Calculated properties

MgZn3O4 (space group Cm), (010) surface, 6.5 Å film by HSE06@PBE => theoretical smallest direct gap 3.572 eV; vs lab value: MgZn3O4 (alloy, P63mc): band gap = 3.83 eV (film, optical absorption)
CoNiGeSi (space group Pmc21) by PBEsol => formation energy -0.5 eV/atom